DFT results

zinc oxide (ZnO) (F-43m) by LDA -> hole eff. mass (directional harmonic avg.) 0.397 m_0 [measured: ZnO (wurtzite, P63mc): hole mass 0.59 m_e (single value)]
GaBP2 (P-4m2) by PBE -> hole eff. mass (directional harmonic avg.) 0.245 m_0
zinc-blende CuCl (F-43m) by PBEsol -> unit cell dimension a 5.296 Å, crystal density 4.428 g cm⁻³, mean distance to the closest neighbouring atom 2.293 Å, average distance between Cl and its 4 nearest neighbours 2.293 Å [measured: a = 5.41 Å (cF8), density 4.138 g/cm³ (nantokite, calculated from X-ray cell)]
layered RhLiO2, uniaxially strained by +1.6% along [11-20] by PBEsol -> mean atomic volume 9 Å³ per atom
ordered Cd0.5Hg0.5Se (P-4m2) by LDA -> transverse sound velocity v_t of the polycrystalline aggregate 1.471 km s⁻¹, Debye temperature from elastic constants 163.3 K
AlBaGeH (P3m1) by PBEsol -> unit cell dimension a 4.330 Å, lattice parameter c 5.103 Å, crystal density 4.770 g cm⁻³, mean distance to the closest neighbouring atom 2.148 Å, shortest Ge nearest-neighbour distance 2.537 Å, maximum distance from Ge to its first-shell neighbors 2.537 Å [measured: a = 4.345 Å (powder diffraction)]
InAuPdSb (P3m1) by PET-OMAD-S (machine-learned potential) -> elastic constant C44 39.25 GPa, ν (Hill average) 0.383, longitudinal wave velocity of the polycrystalline aggregate 3.510 km s⁻¹, transverse sound velocity v_t of the polycrystalline aggregate 1.530 km s⁻¹, Debye temperature from elastic constants 186.5 K
3C-silicon carbide, external pressure of 10 GPa by HSE06@PBE -> theoretical band gap 2.3 eV [measured: SiC (3C, F-43m) at ambient pressure: band gap 2.2 eV (bulk)]
marcasite-type OsP2 (Pnnm) by WC (remark: doubtful) -> hole eff. mass (directional harmonic avg.) 0.775 m_0
hexagonal WC (P-6m2), at 5 GPa by r2SCAN -> ρλ product along [001] 31.16 10⁻¹⁶ Ω m²
delafossite AgInO2 (R-3m), +4.5% biaxial strain in the (0001) plane by PBE -> E_strained − E_unstrained 30.28 meV per atom, avg. in-plane stress (+ = tension) 6.867 GPa
α-quartz silica, (0001) biaxial strain, ε = +3% by PBE+D3 -> E_strained − E_unstrained 6.366 meV per atom, avg. in-plane stress (+ = tension) 2.648 GPa
Ruddlesden-Popper Sr2TiO4 (I4/mmm), -3% biaxial strain in the (001) plane by WC (remark: doubtful) -> electron effective mass 0.53 m_0
niobium arsenide (NbAs) (P63/mmc) by SCAN -> density of states N(E) averaged over approximately E_F ± 0.2 eV 0.446 states/eV per atom, ⟨v_F⟩ 2.700 10⁵ m/s
rutile-type ruthenium dioxide, uniaxially strained by +2.25% along [110] by PBEsol -> mean atomic volume 10 Å³ per atom [measured: unstrained RuO2 (P42/mnm): volume 10.45 Å³/atom (diffraction)]
SiGeO4 (Cmmm) by HSE06 -> theoretical band gap 5.2 eV
In3BSb4 (P-43m) by PET-OMAD-S (machine-learned potential) -> enthalpy of formation 0.1 eV/atom
ordered Na0.25Li0.75I (Pm-3m) by PBE -> longitudinal wave velocity of the polycrystalline aggregate 2.909 km s⁻¹, transverse sound velocity v_t of the polycrystalline aggregate 1.679 km s⁻¹, Debye temperature from elastic constants 179.7 K
rock-salt KCl (Fm-3m) by HSE06 -> theoretical band gap 6.6 eV [measured: band gap 8.7 eV (rock salt, mostly low-temperature values)]
Na2Te (Fm-3m) by HSE06@PBE -> theoretical band gap 2.8 eV
CsCl-type MgAu by r2SCAN -> resistivity ρ at 300 K 6 micro-ohm cm
B1 sodium iodide by LDA -> longitudinal wave velocity of the polycrystalline aggregate 2.945 km s⁻¹, transverse sound velocity v_t of the polycrystalline aggregate 1.627 km s⁻¹, Debye temperature from elastic constants 172.4 K [measured: longitudinal speed of sound 2.731 km/s (NaCl structure, polycrystal, derived from elastic constants and density, VRH average), transverse speed of sound 1.518 km/s (NaCl structure, polycrystal, derived from elastic constants and density, VRH average), Debye temperature 164 K (calorimetric, near 0 K, from T^3 law)]
rhombohedral sodium azide by LDA -> static dielectric constant ε_0 4 [measured: static permittivity 6.4]
AlIn2N3 (P-3m1), uniaxially strained by -2.4% along [0001] by PET-MAD-S 1.6 (machine-learned potential) -> mean atomic volume 11 Å³ per atom